Simulation summary

compound & space group & case & functional & average volume per atom [Å³ per atom] & experiment \\
\hline
cubic SrRuO3 & Pm-3m, cubic & - & SevenNet-0 (machine-learned potential) & 12.6 & SrRuO3 (Pnma): volume 12.08 Å³/atom (diffraction) \\
Sr2NbSnO6 & P4/mmm, tetragonal & - & PBEsol & 13.3 & - \\
TiCl4 & P2/c, monoclinic & - & LDA & 22.6 & TiCl4 (P21/c): volume 29.62 Å³/atom (150 K, diffraction) \\
TaZrN2 & P-6m2, hexagonal & - & PET-OMat-S (machine-learned potential) & 11.6 & - \\
SrFe9Ge4 & I4/mcm, tetragonal & - & PBE & 14.1 & - \\
WMoN2 & Imm2, orthorhombic & +1.6% biaxial strain in the (010) plane & r2SCAN & 10.3 & - \\
CuCo2AlO4 & C2/m & - & TPSS & 10.1 & - \\
B2 VRu & - & +2% biaxial strain in the (001) plane & LDA & 13.0 & unstrained VRu (Pm-3m): volume 13.50 Å³/atom (diffraction) \\
orthorhombic ZnGeN2 & Pna2_1, orthorhombic & - & SevenNet-0 (machine-learned potential) & 11.7 & volume 11.40 Å³/atom (diffraction) \\
InAl5N6 & Cm, monoclinic & - & r2SCAN & 11.2 & - \\
Ga8As7P & P3m1, trigonal & -2.4% biaxial strain in the (0001) plane & PBEsol & 21.5 & - \\
PbSrZr2O6 & Cmmm, orthorhombic & - & SevenNet-0+D3(BJ) (machine-learned potential) & 14.3 & - \\